{"formula": "tetragonal AgZr₂", "sg": "I4/mmm", "xc": "BEEF-vdW", "volume [Å³ per atom]": 21.8, "experiment": "volume = 21.08 Å³/atom (diffraction)"}
{"formula": "orthorhombic CdDyCsSe₃", "sg": "Cmcm", "xc": "rev-vdW-DF2", "lattice constant a [Å]": 4.246, "lattice constant b [Å]": 15.851, "lattice constant c [Å]": 11.052, "experiment": "a = 4.242, b = 15.827, c = 11.083 Å (153 K, diffraction, on the paper's own axes)"}